Simulation summary

Task: estimate the PET-OMat-S (machine-learned potential) result for Zn2LaGeSb (P4/nmm, no. 129) (remark: without LO-TO splitting).
Answer: ω_max(Γ) 189 cm-1

Task: estimate the GFN1-xTB (tight binding) result for SiGe11 (C222) (remark: without LO-TO splitting).
Answer: ω_max(Γ) 304 cm-1

Task: estimate the MACE-MPA-0 (machine-learned potential) result for HfAg2SSe2 (C2/m, no. 12) (remark: without LO-TO splitting).
Answer: ω_max(Γ) 292 cm-1

Q: What does PET-OMat-S (machine-learned potential) give for KTlIn2Cl4 (P2/m) (remark: without LO-TO splitting)?
A: The ω_max(Γ) is 145 cm-1.

Q: What does DFT-HSE06 give for Sc4ZrAg (P4/mmm) (remark: without LO-TO splitting)?
A: The ω_max(Γ) is 193 cm-1.

Q: What does DFT-r2SCAN give for MnCo4Pd4 (I4/mmm) (remark: without LO-TO splitting)?
A: The ω_max(Γ) is 272 cm-1.

Task: estimate the DFT-PBEsol result for Ba2Ag2ZnO2Se2 (I4/mmm) (remark: without LO-TO splitting).
Answer: ω_max(Γ) 374 cm-1

Q: What does DFT-r2SCAN give for double perovskite barium yttrium niobate (+2.4% biaxial strain in the (001) plane) (remark: without LO-TO splitting)?
A: The ω_max(Γ) is 783 cm-1.
As measured, unstrained Ba2YNbO6 (Fm-3m) has a highest zone-centre phonon of 806 cm⁻¹ (powder, Raman).